Compound; Symmetry; Case; measured; Method; Cell volume per atom [Å³/atom]
α-Fe2O3; R-3c; spins ferromagnetic; Fe2O3 (R-3c): volume = 10.04 Å³/atom (diffraction); r²SCAN; 10.3
zinc blende Sn0.5Ge0.5; -; -1% uniaxial strain along [111]; -; CHGNet 0.3.0 (machine-learned potential); 30.4
O7ScSi2Y; C2; +0.8% biaxial strain in the (100) plane; -; PET-OMAD-S (machine-learned potential); 12.2
ZnF2 (zinc(II) fluoride); Fm-3m; -; ZnF2 (P42/mnm): volume = 11.56 Å³/atom (293 K, diffraction); BLYP; 11.3
Pb2Si2Sr; P-3m1; -; -; MACE-MPA-0 (machine-learned potential); 28.7
HfSiO4 (hafnium(IV) silicate); Cmmm; -; HfSiO4 (I41/amd): volume = 10.73 Å³/atom (diffraction); PET-MAD-S 1.6 (machine-learned potential); 10.1
SSeW; R3m; +1.5% biaxial strain in the (0001) plane; -; GFN1-xTB (tight binding); 18.0
HfO4Sn; Pmmn; -; -; MACE-MPA-0 (machine-learned potential); 11.5
MoFe2Al; I4/mmm; -1.5% biaxial strain in the (001) plane; -; SevenNet-l3i5 (machine-learned potential); 12.5
NaBiS2; P4/mmm; -; -; vdW-DF-cx; 23.3
MgO4V2; I41/amd; -; MgO4V2 (Fd-3m): volume = 10.66 Å³/atom (diffraction); CHGNet 0.3.0 (machine-learned potential); 11.3
Al2GaN3; C222; at 2.5 GPa; -; GGA-PBEsol; 10.6
ordered Ta0.5Nb0.5N; Cm; -1.2% uniaxial strain along [001]; -; GGA-PBEsol; 11.2
B2AsSb; P-4m2; -; -; RPBE+D3; 16.1
AsGaNSc; P3m1; -; -; GGA-PBEsol; 17.9
AuO8S2Y; Amm2; -; -; DFT-LDA; 13.6
ordered Ga0.5Al0.5Sb0.25As0.75; R3m; -; -; GGA-PBE; 25.1
C3Sn5; P-43m; -; -; GGA-PBE; 21.4
CdMoO6Te; P-421m; -1% biaxial strain in the (001) plane; unstrained CdMoO6Te (P-421m): volume = 14.05 Å³/atom (diffraction); PET-MAD-S 1.6+D3(BJ) (machine-learned potential); 13.7
TiN (titanium(III) nitride); -; -; volume = 9.51 Å³/atom (diffraction); GGA-PBEsol; 9.4
ordered Cs0.6Rb0.4Br0.4I0.6; I4/mmm; +2.4% uniaxial strain along [001]; -; GGA-PBEsol; 50.5
Ba3Ga3Si2NbO14; P321; -; -; DFT-LDA; 13.8
AgNaNb2O6; R3; at 2 GPa; -; PET-MAD-S 1.6 (machine-learned potential); 11.9
C2GeTi3; P63/mmc; +0.75% biaxial strain in the (0001) plane; -; MACE-MPA-0 (machine-learned potential); 12.5